| formula | space group | experiment | method | remark | formation energy from the elements [eV per atom] |
|---|---|---|---|---|---|
| disodium sulfate-V | - | formation enthalpy -1384.5 kJ/mol (298 K) | DFT-LDA | - | -2.06 |
| Co3Nb3Ge2Si | P-62m | - | SevenNet-l3i5 (machine-learned potential) | - | -0.52 |
| SnTiSr2O6 | P4/mmm | - | DFT-LDA | doubtful: it includes the strain energy of another functional's geometry | -3.07 |
| GaSc3O6 | R3 | - | DFT-LDA | doubtful: it includes the strain energy of another functional's geometry | -3.54 |
| MnCoS2 | P-3m1 | - | PET-OMat-S (machine-learned potential) | - | -0.45 |
| alpha-HGaO2 | Pnma | formation enthalpy -705.1 kJ/mol (powder, from solubility measurements and heat-capacity entropy) | DFT (PBEsol) | - | -1.67 |
| ReSTe | P63mc | - | PBE+D3(BJ) | - | -0.10 |
| Mo3W2Nb | Cmm2 | - | PET-OMat-S (machine-learned potential) | - | -0.03 |
| ordered Mg0.5Cd0.5Cl2 | C2/m | - | PET-OMAD-S+D3(BJ) (machine-learned potential) | - | -1.58 |
| TiZr2N3 | P2/m | - | rSCAN | doubtful: it includes the strain energy of another functional's geometry | -1.94 |
| RuNiCoSi6 | Imm2 | - | DFT (PBEsol) | - | -0.48 |
| Ni2PdPtSi4 | Pm | - | BLYP | - | -0.36 |